Simulation summary

## hexagonal magnesium sulphide (P6₃mc, no. 186), +1.2% (0001) biaxial strain
LDA results
average volume per atom: 22.2 Å3/atom
experiment: unstrained MgS (Fm-3m): volume = 17.61 Å³/atom (diffraction)

## cubic MnAu (Pm3̄m, no. 221), at the lattice parameters of MnZn
LDA results
net magnetization: 0.00 μB/atom

## rhombohedral Y₂Sc₃Al₂N₇ (R3m, no. 160)
PET-MAD-S 1.6+D3(BJ) (machine-learned potential) results
lowest zone-center optical phonon frequency (negative if imaginary): 90.16 cm^-1

## orthorhombic Hf₂ZrSiO₈ (Cmmm, no. 65)
MACE-MPA-0 (machine-learned potential) results
ΔHf: -3.33 eV/atom